GGA-PBEsol run on K2CaC2O6 [R-3m], +4.5% uniaxial strain along [1-100], other dimensions held finished: lowest zone-center optical phonon frequency (negative if imaginary) = 42.68 cm⁻¹, one-third of the trace of the high-frequency dielectric tensor = 2.570, orientationally averaged refractive index in the long-wavelength limit = 1.603; vs experiment: unstrained K2CaC2O6 (R-3m): refractive index 1.453 (at 589 nm, along c)